DFT results

Formula & Space group & System & Method & Remark & Result & expt. \\
\hline
AlTaN$_{2}$O & Cc & neutral vacancy on the aluminum sublattice, 40 atoms per supercell & DFT-HSE06 & - & calculated largest energy gap near the Fermi level 1.829 eV; calculated gap between the highest occupied and lowest unoccupied levels 0.504 eV; net spin magnetisation per cell 3 μB; highest spin magnetic moment among all atomic sites 0.584 μB & - \\
ordered Si$_{0.5}$Ge$_{0.5}$ & P$\bar{6}$m2 & phosphorus replacing germanium, 4.17% P substitution & GFN1-xTB (tight binding) & - & calculated largest energy gap near the Fermi level 0.265 eV; calculated gap between the highest occupied and lowest unoccupied levels 0.000 eV & Si0.5Ge0.5 (alloy, amorphous): optical gap = 1.45 eV (film, hydrogenated a-Si,Ge:H, about 50 at.% Ge, glow discharge, Tauc plot) \\
Sn3GeO8 & Cmmm & neutral Sn vacancy (site 1 of 2), 24-atom cell & DFT-r2SCAN & doubtful & calculated largest energy gap near the Fermi level 0.501 eV & - \\
GaAl2F9 & Cmmm & - & DFT-PBEsol & - & calculated largest energy gap near the Fermi level 5.923 eV; calculated gap between the highest occupied and lowest unoccupied levels 5.923 eV & - \\
Mg$_{2}$SiO$_{4}$ (dimagnesium silicate) & Fd$\bar{3}$m & neutral antisite silicon on the magnesium sublattice, 28 atoms per supercell & DFT-PBEsol & - & calculated largest energy gap near the Fermi level 2.343 eV; calculated gap between the highest occupied and lowest unoccupied levels 1.649 eV & undoped Mg2SiO4 (forsterite, Pnma): optical gap = 7.5 eV (single crystal, onset of absorption, possibly excitonic, band gap may be higher, optical transmission) \\
LiCl (lithium chloride) & Immm & (110) biaxial strain, ε$_{∥}$ = +1.6% & revPBE & - & calculated largest energy gap near the Fermi level 6.550 eV; calculated gap between the highest occupied and lowest unoccupied levels 6.550 eV & unstrained LiCl (NaCl structure, Fm-3m): band gap = 9.4 eV \\
InGaN2 & P3m1 & Pb substituting for Ga, 1 in 9 & DFT-PBE & doubtful & calculated largest energy gap near the Fermi level 0.345 eV & In0.5Ga0.5N (alloy, wurtzite, P63mc): band gap = 1.75 eV (film, 295 K, optical absorption) \\
GaAl$_{2}$Sb$_{3}$ & P3m1 & - & PW91 & - & calculated largest energy gap near the Fermi level 0.419 eV; calculated gap between the highest occupied and lowest unoccupied levels 0.419 eV & - \\
ferroelectric orthorhombic hafnium(IV) oxide & - & neutral vacancy on the oxygen sublattice (3-fold site), 24 atoms per supercell & HSEsol & - & calculated largest energy gap near the Fermi level 3.336 eV; calculated gap between the highest occupied and lowest unoccupied levels 2.044 eV & undoped HfO2 (monoclinic, P21/c): band gap = 5.7 eV \\
GeSi2 & P3m1 & neutral Si vacancy (next to 1 Ge and 3 Si), 24-atom cell & DFT-r2SCAN & - & calculated largest energy gap near the Fermi level 0.202 eV; calculated gap between the highest occupied and lowest unoccupied levels 0.000 eV & - \\
GaP (gallium monophosphide) & - & selenium replacing phosphorus, 25% Se substitution & DFT-PBE & - & calculated largest energy gap near the Fermi level 1.068 eV; calculated gap between the highest occupied and lowest unoccupied levels 0.000 eV & undoped GaP (F-43m): band gap = 2.2 eV \\
HfVO$_{4}$ & P2$_{1}$ & neutral interstitial lithium atom, 24 atoms per supercell & PBE0 & doubtful & calculated largest energy gap near the Fermi level 1.950 eV & - \\
ordered MoS$_{1.5}$Se$_{0.5}$ & P3m1 & - & DFT (LDA) & - & calculated largest energy gap near the Fermi level 0.629 eV; calculated gap between the highest occupied and lowest unoccupied levels 0.629 eV & MoS1.5Se0.5 (alloy, P63/mmc): optical gap = 1.79 eV (1 layer, photoluminescence) \\
beta-Si3N4 & P63/m & - & DFT-PBEsol & - & calculated largest energy gap near the Fermi level 4.013 eV; calculated gap between the highest occupied and lowest unoccupied levels 4.013 eV & Si3N4 (amorphous): band gap = 5.0 eV (298 K) \\
K$_{3}$Cl$_{2}$Br & P$\bar{6}$m2 & - & PBE0 & - & calculated largest energy gap near the Fermi level 6.251 eV; calculated gap between the highest occupied and lowest unoccupied levels 6.251 eV & - \\
HfZrGe2O8 & I-4 & - & HSE06@PBE & - & calculated largest energy gap near the Fermi level 6.246 eV; calculated gap between the highest occupied and lowest unoccupied levels 6.246 eV & - \\
GeSi$_{2}$N$_{4}$ & Imma & - & PBE0 & - & calculated largest energy gap near the Fermi level 3.946 eV; calculated gap between the highest occupied and lowest unoccupied levels 3.946 eV & - \\
La$_{2}$Ti$_{2}$SiO$_{9}$ & C2/m & neutral vacancy on the oxygen sublattice (site 7 of 7), 28 atoms per supercell & DFT-PBEsol & - & calculated largest energy gap near the Fermi level 2.732 eV; calculated gap between the highest occupied and lowest unoccupied levels 0.000 eV & - \\
GeSi4C5 & Imm2 & B substituting for Si (site 1 of 2), 25% B & DFT-PBEsol & - & calculated largest energy gap near the Fermi level 0.929 eV; calculated gap between the highest occupied and lowest unoccupied levels 0.000 eV & - \\
ordered Sn$_{0.5}$Si$_{0.5}$C & P3m1 & - & HSE06@PBE & - & calculated largest energy gap near the Fermi level 2.079 eV; calculated gap between the highest occupied and lowest unoccupied levels 2.079 eV & - \\
NaH$_{2}$N & Fddd & - & AM05 & - & calculated largest energy gap near the Fermi level 1.979 eV; calculated gap between the highest occupied and lowest unoccupied levels 1.979 eV & - \\
wurtzite LiBr & P63mc & Na substituting for Li, 1 in 18 & HSEsol & - & calculated largest energy gap near the Fermi level 5.933 eV; calculated gap between the highest occupied and lowest unoccupied levels 5.933 eV & undoped LiBr (rock salt, Fm-3m): band gap = 7.6 eV (mostly low-temperature values) \\
ordered Cd$_{0.5}$Zn$_{0.5}$S$_{0.75}$Se$_{0.25}$ & P3m1 & - & AM05 & - & calculated largest energy gap near the Fermi level 1.442 eV; calculated gap between the highest occupied and lowest unoccupied levels 1.442 eV & - \\
CdSnSi$_{2}$O$_{6}$ & C2/c & - & HSE06@PBE & - & calculated largest energy gap near the Fermi level 4.131 eV; calculated gap between the highest occupied and lowest unoccupied levels 4.131 eV & - \\
ordered YSc$_{0.5}$Al$_{0.5}$N$_{2}$ & R3m & neutral vacancy on the scandium sublattice, 32 atoms per supercell & DFT-PBEsol & - & calculated largest energy gap near the Fermi level 0.372 eV; calculated gap between the highest occupied and lowest unoccupied levels 0.000 eV & - \\
In$_{2}$AlPAs$_{2}$ & Cm & neutral antisite phosphorus on the arsenic sublattice (next to 2 Al and 2 In), 36 atoms per supercell & DFT-r2SCAN & - & calculated largest energy gap near the Fermi level 0.939 eV; calculated gap between the highest occupied and lowest unoccupied levels 0.939 eV & - \\
InGa$_{2}$P$_{3}$ & P3m1 & zinc replacing gallium (site 1 of 2), sublattice concentration 1/8 & r²SCAN+D3(BJ) & - & calculated largest energy gap near the Fermi level 1.500 eV; calculated gap between the highest occupied and lowest unoccupied levels 0.000 eV & - \\
ordered In$_{0.5}$Al$_{0.5}$Sb & I$\bar{4}$2d & neutral vacancy on the indium sublattice, 32 atoms per supercell & DFT-PBEsol & - & calculated largest energy gap near the Fermi level 0.484 eV; calculated gap between the highest occupied and lowest unoccupied levels 0.000 eV & - \\
ordered W$_{0.5}$Mo$_{0.5}$S$_{0.5}$Se$_{1.5}$ & P3m1 & neutral vacancy on the selenium sublattice (site 1 of 3), 24 atoms per supercell & revPBE & - & calculated largest energy gap near the Fermi level 0.284 eV; calculated gap between the highest occupied and lowest unoccupied levels 0.284 eV & - \\
Sn$_{3}$S$_{5}$Se & Cm & - & PBE+D3(BJ) & - & calculated largest energy gap near the Fermi level 1.044 eV; calculated gap between the highest occupied and lowest unoccupied levels 1.044 eV & - \\
rutile SnO2 & P42/mnm & F substituting for O, under +3% of biaxial strain in the (001) plane, 25% F & DFT-PBE & - & calculated largest energy gap near the Fermi level 0.245 eV; calculated gap between the highest occupied and lowest unoccupied levels 0.000 eV & undoped SnO2 (P42/mnm): band gap = 3.6 eV (bulk) \\
SbNbO$_{4}$ & Pna2$_{1}$ & - & DFT (LDA) & - & calculated largest energy gap near the Fermi level 2.548 eV; calculated gap between the highest occupied and lowest unoccupied levels 2.548 eV & band gap = 3.1 eV (powder) \\